Calculated properties

ordered GaP0.25As0.25Sb0.5 in I-4 was studied in M06-SX, where its computed band gap equals 1.44 eV.
Within M11, GeSi5C6 in P-4m2 (on the lattice of SnSi5C6) is found to have a computed band gap of 6.83 eV.
Within DFT (r2SCAN), In3AlPAs3 in Pmm2 (at 4 GPa) is found to have a computed band gap of 1.07 eV.
Na2ThAs2 in P-3m1 was studied in hybrid DFT (HSE06), where its computed band gap equals 1.79 eV.
As measured, PdCu (Pm-3m) has a band gap of 0 eV (metallic, no gap). Within rSCAN, PdCu in R-3m is found to have a computed band gap of 0.00 eV.
Hf4NiGe in I422 was studied in N12-SX, where its computed band gap equals 0.00 eV.
Within hybrid DFT (HSE06), Mg2PtCu in I4/mmm (using the Mg2PtPd cell parameters) is found to have a computed band gap of 0.00 eV.
AlBNP in Pmc2_1 was studied in TASK, where its computed band gap equals 1.39 eV.
KCdSbCl6 in P312 (-3% biaxial strain in the (0001) plane) was studied in hybrid DFT (HSE06), where its computed band gap equals 4.35 eV.
Sr2Ca4TeSe5 in C2/m was studied in optB88-vdW, where its computed band gap equals 1.83 eV.
In experiments on unstrained Te (P3121), the band gap is 0.34 eV (bulk). tellurium in P3_121 (ε_[0001] = -1%, uniaxial) was studied in hybrid DFT (HSE06), where its computed band gap equals 1.11 eV.
In experiments on unstrained ZnS0.5Te0.5 (alloy), the band gap is 2.36 eV. Within hybrid DFT (HSE06), ordered ZnS0.5Te0.5 in P3m1 (+2.4% (11-20) biaxial strain, out-of-plane dimension fixed) is found to have a computed band gap of 0.95 eV.